- zinc-blende aluminum phosphide (F4̄3m), uniaxially strained by +3% along [001]: GGA-PBE atomic volume 21.1 Å³/atom
- Ruddlesden-Popper barium orthoplumbate: vdW-DF-C09 atomic volume 17.9 Å³/atom [expt.: volume = 17.44 Å³/atom (diffraction)]
- Pb2Si3C3Sn2 (P3m1): rVV10 atomic volume 19.1 Å³/atom
- TiMoSi (P3m1): TPSS atomic volume 15.7 Å³/atom
- La₂WMoN₆ (Pmm2), uniaxially strained by +2.4% along [010]: GGA-PBE atomic volume 13.8 Å³/atom
- Nb3VWC5 (R3m): PET-OMat-S (machine-learned potential) atomic volume 10.8 Å³/atom
- Cd2SeTe (P3m1): r²SCAN atomic volume 32.0 Å³/atom
- Mn₃Ge (P6₃/mmc), +3.6% equibiaxial strain in (101̄0): PET-OMat-S (machine-learned potential) atomic volume 12.4 Å³/atom
- CoAl₃ (Pm3̄m), uniaxially strained by -2.4% along [111]: DFT-LDA atomic volume 12.8 Å³/atom
- AgCuCoSn (F-43m), at 5 GPa: SevenNet-0 (machine-learned potential) atomic volume 14.9 Å³/atom
- Ge₂Si₃ (R3̄m), +3% equibiaxial strain in (112̄0): GGA-PBE atomic volume 22.7 Å³/atom
- rock-salt ScSb (Fm-3m): optB88-vdW atomic volume 25.4 Å³/atom [expt.: volume = 24.87 Å³/atom (diffraction)]
- InGa₅N₆ (P3m1), -1.5% equibiaxial strain in (0001): r²SCAN atomic volume 11.8 Å³/atom
- TiTaSiGe (Pmmm): GGA-PBE atomic volume 15.9 Å³/atom
- InAl₅N₅Sb (P3m1), +2% equibiaxial strain in (0001): MACE-MPA-0 (machine-learned potential) atomic volume 13.8 Å³/atom
- 2H-tungsten diselenide: PBE+D3(BJ) atomic volume 19.8 Å³/atom [expt.: volume = 20.26 Å³/atom (diffraction)]
- Au₂Ag₇Sn₃ (Amm2): r²SCAN atomic volume 19.5 Å³/atom
- Mg₃Cd₃Zn₂O₈ (Pmm2): GGA-PBE atomic volume 11.3 Å³/atom
- silver tetraiodomercurate (Ag₂HgI₄) (I4̄): GGA-PBEsol atomic volume 36.0 Å³/atom [expt.: volume = 36.01 Å³/atom (diffraction)]
- wurtzite silicon carbide, -1.5% equibiaxial strain in (0001): rSCAN atomic volume 10.1 Å³/atom [expt.: unstrained SiC (P63mc): volume = 10.34 Å³/atom (diffraction)]
- antimony trioxide (Sb₂O₃) (P3̄m1), at 3 GPa: GGA-PBE atomic volume 14.1 Å³/atom [expt.: Sb2O3 (Fd-3m) at ambient pressure: volume = 17.10 Å³/atom (diffraction)]
- TiNbAl6 (Cmmm), -1.5% uniaxial strain along [100]: r²SCAN atomic volume 15.5 Å³/atom
- lithium antimonide (Li₃Sb) (Fm3̄m), +2.4% equibiaxial strain in (111): GGA-PBEsol atomic volume 18.1 Å³/atom [expt.: unstrained Li3Sb (Fm-3m): volume = 17.64 Å³/atom (diffraction)]
- Sn₄GeSe₁₀ (P3̄m1): PBE+D3(BJ) atomic volume 24.8 Å³/atom